DFT results

Calculations on Tl3VS4 (No. 217) with LDA yield an average volume per atom of 24.5 Å3/atom. Experiment gives it a volume of 26.41 Å³/atom (diffraction).
With PBE+D3, we obtain for Ce7Ni3 (No. 186) (remark: it relaxed far from the starting structure) a polycrystalline shear modulus G of 16.9 GPa, an isotropic Young's modulus of 46.3 GPa, a polycrystalline Poisson's ratio ν of 0.364, a stiffness matrix element C11 of 75.7 GPa, a stiffness matrix element C12 of 45.6 GPa and a stiffness matrix element C13 of 44.8 GPa.
With r²SCAN, corrected for spin-orbit coupling, we obtain for chalcopyrite CuAlTe2 a theoretical minimum vertical gap between the valence and conduction bands of 1.51 eV. Experimentally, it has a band gap of 2.06 eV.
Calculations on BaAl4Se7 (No. 7) with PBE0 yield a length of lattice vector a of 7.687 Å, a lattice parameter b of 6.579 Å, a cell parameter along the c axis of 14.888 Å and a lattice angle β of 120.89 degrees.
With r²SCAN, we obtain for hcp Mg a length of lattice vector a of 3.161 Å and a cell parameter along the c axis of 5.185 Å. Experiment gives Mg (P63/mmc) a = 3.209, c = 5.209 Å (hcp, 300 K).
Calculations on Cr5B3 (No. 140) (r2SCAN-optimized structure) with RPA yield a cohesive energy of 4.77 eV per atom.
Calculations on NdB6 (Pm-3m) with r²SCAN0 yield a bulk modulus B of 187 GPa. Measurements on it find a bulk modulus of 205 GPa (single crystal, 200 K, ultrasonic).
With r²SCAN, we obtain for spinel MnFe2O4 (Fd-3m) an average volume per atom of 10.8 Å3/atom. As measured, MnFe2O4 (Fd-3m) has a volume of 10.96 Å³/atom (diffraction).
With r²SCAN+D3, we obtain for SrFe2As2 (No. 139) (remark: in its own antiferromagnetic order) a total magnetic moment per atom of 0.00 μB per atom.
Calculations on GdPd3 (No. 221) with optB86b-vdW yield a length of lattice vector a of 4.105 Å. Experiment gives GdPd3 (Pm-3m) a = 4.092 Å (cubic AuCu3 type, 300 K, powder X-ray diffraction).
Calculations on TiAu2 (No. 139) with LAK yield a length of lattice vector a of 3.484 Å and a cell parameter along the c axis of 8.810 Å. In the lab, it shows a = 3.43 Å.
With HSE06+D3, we obtain for full-Heusler Ni2TiIn an E_f of -0.45 eV per atom. Experimentally, Ni2TiIn (Fm-3m) has a formation enthalpy of -114 kJ/mol (by high-temperature direct reaction calorimetry).
With revPBE, we obtain for KI (No. 225) an average volume per atom of 50.5 Å3/atom. Experiment gives it a volume of 43.78 Å³/atom (diffraction).
With r²SCAN+D4, we obtain for chalcopyrite CdGeP2 (No. 122) an average volume per atom of 22.2 Å3/atom. Experiment gives it a volume of 22.15 Å³/atom (diffraction).
With HSE06+D3, we obtain for β-alumina (NaAl11O17) an E_f of -3.13 eV per atom.
Calculations on CsInCl3 (I4/m) with PBE0 yield an E_f of -1.60 eV per atom.
Calculations on Eu2ZnGe2OS6 (No. 113) with BEEF-vdW yield an E_f of -1.27 eV per atom.
Calculations on cubic Zr3N4 with PBE+D3 yield a length of lattice vector a of 6.720 Å. Experimentally, Zr3N4 (I-43d) has a = 6.74 Å (cubic (c-Zr3N4)).
With r²SCAN+U with independent particles and HSE06's gap, we obtain for NaV2O5 (Pmmn) (on the r2SCAN+U structure) (remark: at long wavelengths) a refraction index of 2.48 and a double refraction of 0.996.
Calculations on o-SiP with r²SCAN+rVV10 yield an average volume per atom of 20.8 Å3/atom. When SiP (Cmc21) is measured, the volume is 20.64 Å³/atom (293 K, diffraction).
With r²SCAN-L, we obtain for Ba3ThSe7 (Imm2) a theoretical VBM–CBM gap of 1.08 eV.
With HSEsol, we obtain for Cr5Si3 (No. 140) an E_f of -0.08 eV per atom. Experiment gives it a formation enthalpy of -0.2739 eV/atom (tetragonal).
With PBE0, we obtain for L21 Ru2VGe (remark: in its own antiferromagnetic order) a total magnetic moment per atom of 0.00 μB per atom.
Calculations on Ca3WO6 (P21/c) with GGA-PBE yield an average volume per atom of 13.2 Å3/atom. In experiments on it, the volume is 12.91 Å³/atom (diffraction).
Calculations on YNi2B2C (No. 139) with r²SCAN yield a stiffness matrix element C33 of 284 GPa, a stiffness matrix element C44 of 67.7 GPa and a stiffness matrix element C66 of 140 GPa. In experiments on it, the C33 is 261 GPa (single crystal, 300 K, resonant ultrasound spectroscopy), the C44 is 64.4 GPa (300 K, ultrasound) and the C66 is 143 GPa (single crystal, 300 K, ultrasonic time of flight).
With PBE0, we obtain for CrB-type PrNi an average volume per atom of 22.4 Å3/atom. In experiments on it, the volume is 22.06 Å³/atom (diffraction).
Calculations on tetragonal Na3PS4 (P-421c) with GGA-PBEsol yield a theoretical VBM–CBM gap of 2.11 eV. Measurements on it find a band gap of 4.05 eV (powder, UV-vis diffuse reflectance).
Calculations on ScPd (Pm-3m) with revPBE yield an average volume per atom of 18.6 Å3/atom. In the lab, it shows a volume of 17.69 Å³/atom (diffraction).
With r²SCANh, we obtain for B1 LiCl a zone-center transverse-optic mode frequency ωTO of 192 cm-1. Measurements on it find a zone-centre TO phonon of 191 cm⁻¹ (infrared reflectivity oscillator fit).
With revPBE, we obtain for PbVO3Cl (No. 62) (remark: it relaxed far from the starting structure) an average volume per atom of 22.8 Å3/atom.
With RPBE, we obtain for YVO4 (I41/amd) (remark: the highest polar mode's) a zone-center transverse-optic mode frequency ωTO of 769 cm-1.
Calculations on α-K2Hg3Sn2S8 with optB86b-vdW yield an E_f of -0.56 eV per atom.